Crystal  Symmetry  System  Theory  Remark  Result  experiment
In3NAs2  I-4m2  -  HSEsol  -  calculated band gap Eg 0.00 eV  -
Be2PI  P3m1  fixed Be2AsI cell  DFT (LDA)  doubtful  bulk modulus K 36 GPa  -
NbTi3HfN5  R3m  -  SevenNet-0 (machine-learned potential)  -  wavenumber of the lowest-lying optical phonon at the Brillouin zone centre (negative if imaginary) 84.09 cm^-1  -
Sc2Ge2Te5  P-3m1  +1.2% strain applied along the [11-20] axis  rev-vdW-DF2  -  a-axis length 4.174 angstrom; lattice parameter c 17.00 angstrom; ρ 5.611 g/cm³; avg. NN distance rNN 2.916 angstrom; shortest Te nearest-neighbour distance 2.843 angstrom; maximum first-shell bond length around tellurium 3.076 angstrom  -
RuHfPb2O6  C2/m  -  SevenNet-l3i5 (machine-learned potential)  -  volume per atom 13.4 Å³ per atom  -
Sc2InGaN4  P2/m  -  GW (G0W0 from PBE)  -  calculated band gap Eg 2.69 eV  -
Be5Pd  F-43m  +1% biaxial strain in the (110) plane, other dimensions held  DFT-PBE  -  avg. NN distance rNN 2.246 angstrom; shortest Be nearest-neighbour distance 2.115 angstrom; maximum first-shell bond length around beryllium 2.619 angstrom  -
ordered Mg0.2Zn0.8Te  R3m  -  r2SCAN+D3(BJ)  -  calculated band gap Eg 1.92 eV  -
caesium  Im-3m  -  rev-vdW-DF2  -  volume per atom 103.2 Å³ per atom  volume 111.66 Å³/atom (78 K, diffraction)
ordered InP0.6As0.4  Cm  -1.5% strain applied along the [001] axis  DFT-r2SCAN  -  E_strained − E_unstrained 1.987 meV/atom; applied uniaxial stress (σ > 0 for tension) -1.576 GPa  -
VTi6C2N5  R3m  under biaxial strain of +0.5% in the (0001) plane  DFT-PBEsol  -  out-of-plane strain normal to (0001) -0.318 %  -
ordered ZrS1.6Se0.4  P-3m1  -  PBE+D3(BJ)  -  E_form -1.60 eV/atom  -
CuGaPCl  I212121  -  PET-OMAD-S+D3(BJ) (machine-learned potential)  -  volume per atom 19.4 Å³ per atom  -
Pb2ZrTiO6  I4mm  -  MACE-MPA-0 (machine-learned potential)  -  volume per atom 14.2 Å³ per atom  -
ordered Sc0.75Al0.25N  Pmmm  -  DFT-r2SCAN  -  maximum first-shell bond length around nitrogen 2.273 angstrom  -
MnNiLa2S6  Fm-3m  -  DFT-PBEsol  -  N(E) within ~0.2 eV of EF 0.338 states/eV per atom; spin polarization around the Fermi energy -12.97 %; largest on-site spin moment 2.884 Bohr magnetons  -
copper dichloride  P4/mmm  -  PBE+D3  doubtful: it includes the strain energy of another functional's geometry  energy difference ΔE with respect to the P21/c phase 184.2 meV/atom  -
rocksalt sodium iodide  -  under biaxial strain of +0.5% in the (111) plane  PET-OMAD-S+D3(BJ) (machine-learned potential)  -  E_strained − E_unstrained 0.121 meV/atom; mean biaxial stress (tension positive) 0.133 GPa  -
SnCdO2  P21/m  at 2 gigapascals  optB88-vdW  -  hole effective mass (harmonic mean over directions) 0.901 mₑ  -
ordered Si0.5Sn0.5  P-3m1  -  GFN1-xTB (tight binding)  -  volume per atom 26.4 Å³ per atom  -
YSc2N3  Immm  -  DFT-PBEsol  doubtful: it includes the strain energy of another functional's geometry  E_form -1.95 eV/atom  -
ordered Ga0.75Al0.25Sb0.25P0.25As0.5  Pm  under biaxial strain of -0.75% in the (001) plane  DFT-PBEsol  -  E_strained − E_unstrained 1.312 meV/atom; mean biaxial stress (tension positive) -1.108 GPa  -
WSn3Se8  P-3m1  -  DFT (LDA)  doubtful: it includes the strain energy of another functional's geometry  E_form -0.22 eV/atom  -
GeBiSb3Te7  P3m1  under biaxial strain of -4.5% in the (11-20) plane  rev-vdW-DF2  -  volume per atom 30.1 Å³ per atom  -